DFT results

monoclinic Al$_2$GaAsP$_2$ in Cm by DFT (LDA) (remark: doubtful: it includes the strain energy of another functional's geometry) → heat of formation -0.49 eV/atom
cubic platinum diantimonide in Fm$\bar{3}$m by DFT-PBEsol (remark: without LO-TO splitting) → top zone-centre optical mode 138 cm⁻¹ [experimental value: PtSb2 (Pa-3): highest zone-centre phonon 202 cm⁻¹ (single crystal, 295 K, far-infrared reflectivity)]
monoclinic Ni$_2$PdCu in P2/m by optB88-vdW → density of electronic states g(E) within roughly 0.4 eV on either side of the Fermi level 1.332 states/eV per atom, spin polarization ratio near the Fermi energy -48.23 %, highest spin moment of any atom 0.586 Bohr magnetons
Pb5SnTe6 in C2/m by hybrid DFT (HSE06) → lattice parameter a 7.949 Å, b lattice parameter 13.77 Å, c 7.952 Å, mass density 7.770 g/cm3, average nearest-neighbor distance 3.221 Å, angle β between the conventional lattice vectors a and c 109.5 °
cubic Cu$_3$CrSe$_4$ in P$\bar{4}$3m by hybrid DFT (HSE06) → theoretical bandgap energy 0.00 eV
monoclinic ordered Ba$_{0.5}$Ca$_{0.5}$N$_6$ in Pm by DFT-PBEsol → atomic volume 14.3 A^3/atom
tetragonal Ga$_3$MgBa in I$\bar{4}$m2 by DFT (r2SCAN) → atomic volume 23.7 A^3/atom
triclinic GaSrB$_2$S$_3$O$_3$ in P1 by DFT-PBEsol → heat of formation -1.53 eV/atom